According to GGA-PBE, FeSi-type OsSi in P2<sub>1</sub>3 has a calculated largest gap near E<sub>F</sub> of 0.527 eV and a calculated gap between the highest occupied and lowest unoccupied levels of 0.527 eV. In experiments on OsSi (P213), the band gap is 0.34 eV (cubic FeSi type, 300 K).

At the HSE06@PBE level, the (010) Ge2 N4 Sn1 surface in P2<sub>1</sub>/m (t<sub>film</sub> = 6.4 Å) shows an IP of 6.79 eV.

According to GGA-PBEsol, a neutral In-site vacancy (site 1 of 3) in Al2 Ga1 In3 P6 in P3m1 (supercell size: 36 atoms, reference: pure elements) (remark: doubtful) has a defect formation energy of 3.73 eV.

According to GGA-PBE, YNiO3 in Pnma has an a-axis lattice constant of 5.556 Å, a lattice parameter b of 7.463 Å and a unit cell dimension c of 5.194 Å.

According to PBE0@PBE, 2H-GaS has a calculated band gap of 2.94 eV. When GaS (P63/mmc) is measured, the band gap is 2.5 eV.

At the GGA-PBEsol level, an ultrathin sheet of O2 Pb1 Sn1 in P2<sub>1</sub>/m (1L) shows an electron affinity (EA) of 2.02 eV.

According to GGA-PBE, the (110) C1 N1 Nb1 Ti1 surface in P4/mmm (t<sub>film</sub> = 4.4 Å) has a surface energy of 1.42 J m⁻².

According to GGA-PBEsol, the (111) Ni1 Si2 surface in Fm-3m (t<sub>film</sub> = 9.3 Å) has a work function Φ of 4.52 eV. When Ni1 Si2 (Fm-3m) is measured, the work function is 5.03 eV.

According to GGA-PBEsol, the (11-20) Al1 Ga1 In2 N4 surface in R3m (t<sub>film</sub> = 6.7 Å) has an electron affinity (EA) of 4.50 eV.

At the GGA-PBE level, the (110) B4 Mo1 surface in Immm (t<sub>film</sub> = 10.2 Å) shows a work function Φ of 5.04 eV.

At the r2SCAN meta-GGA level, the (11-20) surface of HfGa in P-6m2 (10.9 Å film) shows a calculated band gap of 0.00 eV.

According to GGA-PBEsol, Ba2LaCu2TaO8 in P4/mmm has an a-axis lattice constant of 3.956 Å and a unit cell dimension c of 11.90 Å. Measurements on it find a = 3.967, c = 12.052 Å (diffraction).

At the r2SCAN meta-GGA level, BaZrAl4Si2Ge2 in P2/m (remark: doubtful: it includes the strain energy of another functional's geometry) shows an E<sub>form</sub> of -0.23 eV/atom.

According to LAK, PdAs2 in Pa-3 has a DOS near E<sub>F</sub> (about ±0.4 eV) of 0.188 states/eV per atom.

According to GGA-PBEsol, a neutral Sn-site vacancy in ordered Sn<sub>0.375</sub>Ge<sub>0.625</sub> in P-43m (32-atom supercell) has a DOS near E<sub>F</sub> (about ±0.4 eV) of 0.284 states/eV per atom.

At the HSE06@PBE level, the (11-20) ordered Sn<sub>0.25</sub>Si<sub>0.75</sub> surface in R3m (H-terminated 4.1 Å slab) shows a calculated smallest direct gap of 2.693 eV.

According to SevenNet-l3i5 (machine-learned potential), the (010) Al1 In1 O3 surface in Cc (t<sub>film</sub> = 9.2 Å) has a surface energy of 1.15 J m⁻².

According to GGA-PBEsol, the (100) surface of LaSi2TaO8 in I-4m2 (6.9 Å film) has an IP of 7.24 eV.

According to GGA-PBE, the (11-20) surface of GaAlPSb in P3m1 (8.3 Å film) has a calculated smallest direct gap of 1.182 eV.

At the DFT-LDA level, the (0001) surface of WCoAl in P3112 (8.5 Å film) shows a surface energy of 2.11 J m⁻².

At the r2SCAN meta-GGA level, Al substituting for Ge in zinc-blende GeC in F-43m (1 in 16) shows an a-axis lattice constant of 4.573 Å, an average distance from the dopant site to its 4 nearest neighbors of 1.999 Å and a relative change in volume per atom of 0.123 %.

At the GGA-PBEsol level, Ca2 Mg1 O6 W1 in P2<sub>1</sub>/c shows an atomic volume of 11.5 Å³/atom. In the lab, it shows a volume of 11.60 Å³/atom (293 K, diffraction).

At the PET-MAD-S 1.6+D3(BJ) (machine-learned potential) level, the (11-20) Bi1 In2 Sb1 surface in R3m (t<sub>film</sub> = 7.2 Å) shows a surface energy of 0.53 J m⁻².

According to GGA-PBEsol, the (11-20) 2H-BaMnO<sub>3</sub> surface in P6<sub>3</sub>/mmc (t<sub>film</sub> = 5.8 Å) (remark: not the ground state) has an IP of 3.82 eV.